Calculated properties

When Ca₄Sb₂S (I4̄2d) ((001) biaxial strain, ε = +0.5%) is calculated with HSE12s, the computed smallest direct gap is 1.742 eV. When ordered Cd₀.₇₅Hg₀.₂₅Se₀.₂₅Te₀.₇₅ (P3m1) is calculated with DFT-HSE06, the computed smallest direct gap is 0.774 eV and the orientationally averaged effective hole mass (harmonic average) is 0.179 m_0. When LiCuSe (P63/mmc) is calculated with PBE0-1/3, the computed smallest direct gap is 2.808 eV. When AlAsSSe3 (P1) (+1.6% uniaxial strain along [010], other dimensions held) is calculated with DFT-HSE06, the computed smallest direct gap is 2.148 eV, the strain energy per atom is 0.670 meV atom⁻¹ and the uniaxial normal stress (compression negative) is 0.485 GPa. We ran GAM on CsAs4N3O6 (P6/mmm) (+5.4% shear strain between [1-100] and [11-20]) and found that its computed smallest direct gap is 2.687 eV. When C₂₆H₃₄N₄ (P1̄) (pressurized to 3 GPa) is calculated with DFT (LDA), the computed smallest direct gap is 1.424 eV. When cubic cuprous nitride is calculated with mBJ, the computed smallest direct gap is 0.973 eV. Measurements on Cu3N (Pm-3m) find a smallest direct gap of 1.79 eV (direct Tauc gap, N-rich film sputtered in pure N2 at 3.5 Pa, surface oxidised, transmission). We ran r2SCAN50 on stannite Cu₂HgSiTe₄ (ε_[100] = -1%, uniaxial) and found that its computed smallest direct gap is 2.993 eV. When C₆H₄F₈N₂O₆ (P1̄) is calculated with LMBJ, the computed smallest direct gap is 6.436 eV. When AlSr2NbO6 (P4/mmm) is calculated with DFT-r2SCAN, the computed smallest direct gap is 1.436 eV. We ran HSE06+D3(BJ) on ordered TaTe₄I₀.₅Cl₀.₅ (C2) and found that its computed smallest direct gap is 0.704 eV. We ran DFT-r2SCAN on La₄PdO₈ (Cmmm) (remark: doubtful: two programs disagree under PBEsol) and found that its computed smallest direct gap is 1.675 eV. When CaZn₂O₃ (Immm) (at the lattice parameters of SrZn₂O₃) is calculated with HSEsol, the computed smallest direct gap is 3.489 eV, the orientationally averaged effective hole mass (harmonic average) is 1.064 m_0, the G_VRH is 42.69 GPa, the Hill-averaged Young's modulus is 113.5 GPa, the VRH Poisson's ratio is 0.329 and the v_L (polycrystal) is 5.759 km s⁻¹. When C₄H₅N₃O₂ (P1) (ε_[010] = +1%, uniaxial) is calculated with DD-r2SCANH, the computed smallest direct gap is 5.048 eV. When Ga₂SeTe₂ (Imm2) (ε_[100] = +1.5%, uniaxial) is calculated with DFT-HSE06, the computed smallest direct gap is 1.921 eV, the strain energy per atom is 1.245 meV atom⁻¹ and the uniaxial normal stress (compression negative) is 0.962 GPa. In the lab, unstrained Ga2SeTe2 (defect zincblende with ordered vacancy planes, F-43m) shows a band gap of 1.22 eV (optical transmission and reflectance). We ran HSE06+D3 on O1-nickel dioxide (under uniaxial strain of +1.6% in the [11̄00] direction, other dimensions fixed) and found that its computed smallest direct gap is 2.739 eV, its strain energy per atom is 3.125 meV atom⁻¹ and its uniaxial normal stress (compression negative) is 6.203 GPa. When Hg₅PbS₃Se₃ (P3m1) is calculated with HSEsol, the computed smallest direct gap is 0.439 eV. We ran DFT-HSE06 on silver antimony sulfide (Pnma) (pressurized to 3 GPa) and found that its computed smallest direct gap is 2.169 eV and its 50th-percentile optical transition energy is 4.756 eV. When AgSbS2 (miargyrite, monoclinic, Cc) at ambient pressure is measured, the band gap is 1.72 eV (powder, diffuse reflectance spectroscopy). We ran TASK on carbon disulphide (Cmce) (under biaxial strain of +4.5% in the (010) plane, other dimensions fixed) and found that its computed smallest direct gap is 4.373 eV. When magnesium gallate (Cmce) is calculated with DD-RSH-CAM, the computed smallest direct gap is 5.503 eV. When Ca₆HfS₈ (Fm3̄m) (ε_[111] = +3%, uniaxial) is calculated with WC, the computed smallest direct gap is 2.093 eV. When CdZnSSe (P63mc) (+2% biaxial strain in the (10-10) plane) is calculated with r2SCAN0, the computed smallest direct gap is 2.957 eV. Measurements on Cd0.5Zn0.5S0.5Se0.5 (wurtzite, P63mc) find a band gap of 2.43 eV (film, 300 K, optical transmission). When C₂H₇N₃S₂ (P1̄) is calculated with DD-r2SCANH, the computed smallest direct gap is 3.441 eV. When lanthanum vanadite (C2/m) is calculated with DFT-HSE06, the computed smallest direct gap is 2.568 eV and the highest spin moment of any atom is 1.586 μ_B. In experiments on LaVO3 (distorted perovskite, Pnma), the ordered moment is 1.3 μB (for V, neutron scattering). We ran r2SCAN50 on delafossite AgInO2 (R-3m) (+3.6% shear strain between [11-20] and [0001]) and found that its computed smallest direct gap is 5.734 eV. As measured, unstrained AgInO2 (3-layer polytype, R-3m) has a smallest direct gap of 3.0 eV (powder, diffuse reflectance). When KAgO₂ (Pmmm) ((001) biaxial strain, ε = -3%) is calculated with AM05, the computed smallest direct gap is 1.022 eV. When CH₄N₂Se (Pmc2₁) is calculated with HSE06+D3, the computed smallest direct gap is 4.034 eV and the orientationally averaged effective hole mass (harmonic average) is 1.133 m_0. We ran DFT-r2SCAN on ordered GaAs₀.₈₇₅Sb₀.₁₂₅ (I4̄2m) and found that its computed smallest direct gap is 0.734 eV. We ran DD-r2SCANH on K₄Au₂PBi (Amm2) (ε_[100] = -2%, uniaxial) and found that its computed smallest direct gap is 1.886 eV. When Cu₂HgTiS₄ (I4̄2m) (ε_[100] = +0.75%, uniaxial) is calculated with DFT-HSE06, the computed smallest direct gap is 1.479 eV, the orientationally averaged effective hole mass (harmonic average) is 0.713 m_0, the strain energy per atom is 0.079 meV atom⁻¹ and the uniaxial normal stress (compression negative) is 0.292 GPa. When Zn3S2Se (P63mc) (at 4 GPa) is calculated with B3PW91, the computed smallest direct gap is 3.368 eV. We ran HSE12s on ordered Cs₀.₅Rb₀.₂₅K₀.₂₅CdP (C2/m) ((010) biaxial strain, ε = +2%) and found that its computed smallest direct gap is 0.814 eV.